With revPBE+D3, we obtain for C (Fd-3m) a calculated E_gap of 4.16 eV. Experimentally, it has a band gap of 5.47 eV (diamond).
With HSE06 with spin-orbit coupling, we obtain for Cs2MgSe8Sn3 (P212121) (on the r2SCAN+rVV10 structure) a calculated E_gap of 2.07 eV. Measurements on Cs2MgSe8Sn3 (P212121) find a band gap of 1.92 eV (orthorhombic).
With an optimally tuned hybrid with spin-orbit coupling, we obtain for rock-salt barium selenide (Fm-3m) (on the r2SCAN+rVV10 structure) a calculated E_gap of 3.45 eV. When it is measured, the band gap is 3.6 eV.
With r2SCAN0, we obtain for Ba3Se9Ta2 (P21/c) (on the r2SCAN+rVV10 structure) a calculated E_gap of 2.78 eV. In the lab, Ba3Se9Ta2 (P21/c) shows a band gap of 1.6 eV (monoclinic Ba3TM2Se9 type, powder, 298 K, UV-vis diffuse reflectance).